First-principles data

TlYbS2 in P63/mmc / MACE-MPA-0 (machine-learned potential) (remark: doubtful: it relaxed to a cell whose proportions differ from the given one's by over 8%) / volume per atom: 24 Å3/atom
Li2PdBr6 in R-3 / DFT-LDA / volume per atom: 23 Å3/atom
In6TaVO8 in Pmm2, under biaxial strain of -1.6% in the (001) plane / HSE06 hybrid DFT / volume per atom: 20 Å3/atom
BeO (beryllium oxide) in P42/mnm, under biaxial strain of -0.5% in the (001) plane / DFT (PBEsol) / volume per atom: 7 Å3/atom; vs observed: unstrained BeO (P42/mnm): volume 6.97 Å³/atom (diffraction)